Simulation summary

Si₂GeO₆ (C222, no. 21), under biaxial strain of -1% in the (001) plane; DFT (r2SCAN); volume per atom: 14.4 Å^3/atom
α-Ga2O3 (R-3c); GFN1-xTB (tight binding); volume per atom: 10.4 Å^3/atom [expt.: Ga2O3 (C2/m): volume 10.44 Å³/atom (273 K, diffraction)]